First-principles data

TaVO$_{5}$ (Pmn2$_{1}$) was studied in DFT (LDA) (remark: doubtful), where its mean electron effective mass equals 2.44 m_e. Within SevenNet-0 (machine-learned potential), Pt8GeSi7 (Pm) (+1.5% biaxial strain in the (100) plane) is found to have an energy relative to the unstrained cell of 2.596 meV/atom and a mean in-plane stress, positive in tension of 1.769 GPa. Within optB88-vdW, Hf$_{3}$TiO$_{8}$ (P-4m2) (cell parameters taken from Hf$_{3}$ZrO$_{8}$) is found to have a computed smallest direct gap of 2.324 eV. Al$_{3}$GaSb$_{2}$As$_{2}$ (Fmm2) (under biaxial strain of +0.8% in the (001) plane) was studied in LAK, where its mean electron effective mass equals 0.17 m_e. FeLa$_{2}$BiO$_{6}$ (R-3) ([1-100] axis strained uniaxially by -0.8%) was studied in DFT (PBEsol), where its net magnetic moment equals 0.5 μB/atom. W2MoGeSi5 (I4mm) was studied in rSCAN, where its density of states within about 0.2 eV of the Fermi level equals 0.075 states/eV per atom. When GaN (wurtzite, P63mc) is measured, the band gap is 3.39 eV (298 K). rock-salt gallium(III) nitride was studied in DFT (LDA), where its computed band gap equals 0.4 eV. In$_{4}$AlP$_{5}$ (Cm) ([010] axis strained uniaxially by -2.25%) was studied in PBEsol+D3(BJ), where its mean electron effective mass equals 0.10 m_e. When unstrained BN (hexagonal, AA' stacking, P63/mmc) is measured, the highest zone-centre phonon is 1366 cm⁻¹ (Raman spectroscopy). Within GFN1-xTB (tight binding), boron nitride (Fmm2) ([010] axis strained uniaxially by -2%) (remark: without LO-TO splitting) is found to have a highest zone-center phonon frequency of 1255 cm-1. Ni$_{3}$Cu$_{3}$Sn$_{2}$ (R3m) was studied in DFT (r2SCAN), where its formation energy equals 0.0 eV/atom. disodium oxide (Fm-3m) (under biaxial strain of +0.8% in the (110) plane) was studied in DFT (PBEsol) (remark: without LO-TO splitting), where its highest zone-center phonon frequency equals 281 cm-1. V$_{3}$Co$_{4}$NiSi$_{4}$ (Pm) was studied in PET-OMat-S (machine-learned potential), where its bulk modulus equals 195 GPa. alpha-BaSnP$_{2}$O$_{8}$ ([001] axis strained uniaxially by +1.6%) was studied in r²SCAN+D3(BJ)-ATM, where its mean electron effective mass equals 0.62 m_e. Within DFT (LDA), NbRu$_{2}$Al (P4/mmm) ([100] axis strained uniaxially by +2.4%) is found to have a density of states within about 0.2 eV of the Fermi level of 0.332 states/eV per atom. Within RPBE, Ge$_{5}$Si$_{7}$ (Cm) is found to have a computed band gap of 0.6 eV. HfZr2TiS8 (P-4m2) was studied in DFT (PBE), where its volume equals 20 Å³/atom. CsRb3F2Br2 (I4/mmm) was studied in DFT (PBE) (remark: doubtful), where its hole mass (harmonic mean over directions) equals 4.029 m_e. Within DFT (PBEsol), PdNiSi$_{2}$ (Pmm2) ([001] axis strained uniaxially by -0.75%) is found to have a longest distance from Pd to its first shell of neighbours of 2.834 Å and a mean transverse strain of 0.270 %. Within DFT (PBE), LaY$_{2}$LuO$_{6}$ (P3m1) ([0001] axis strained uniaxially by +4.5%) is found to have a lattice constant a of 3.678 Å, a lattice constant c of 12.39 Å, a density of 6.723 g/cm³, a mean distance to the nearest neighbour of 2.300 Å, a shortest distance from La to its first shell of neighbours of 2.282 Å and a longest distance from La to its first shell of neighbours of 2.682 Å. WNb$_{2}$CrN$_{4}$ (P-3m1) was studied in DFT (PBE) (remark: not the ground state), where its density of states within about 0.2 eV of the Fermi level equals 0.367 states/eV per atom, its spin polarisation near the Fermi level equals 4.33 % and its largest spin moment on one atom equals 1.178 μB. Experiment gives unstrained MoS2 (2H, P63/mmc) a hole mass of 0.8 m_e (in the basal plane, 20 K, ARPES). rhombohedral molybdenum(IV) sulfide (under biaxial strain of +0.5% in the (0001) plane) was studied in DFT (r2SCAN), where its hole mass (harmonic mean over directions) equals 0.624 m_e. Hf2TiSiO8 (I-4m2) was studied in DFT (LDA), where its lattice constant a equals 6.618 Å, its lattice constant c equals 6.110 Å, its density equals 6.962 g/cm³, its mean distance to the nearest neighbour equals 1.771 Å, its shortest distance from Ti to its first shell of neighbours equals 1.774 Å and its longest distance from Ti to its first shell of neighbours equals 1.774 Å. glaserite-type K$_{3}$NaCr$_{2}$O$_{8}$ (uniaxial [0001] strain of +3%, laterally clamped) was studied in DFT (PBEsol), where its computed smallest direct gap equals 2.938 eV. When BaSe (Fm-3m) at ambient pressure is measured, the volume is 35.94 Å³/atom (diffraction). Within PET-MAD-S 1.6+D3(BJ) (machine-learned potential), rock-salt barium selenide (at p = 1.5 GPa) is found to have a volume of 35 Å³/atom.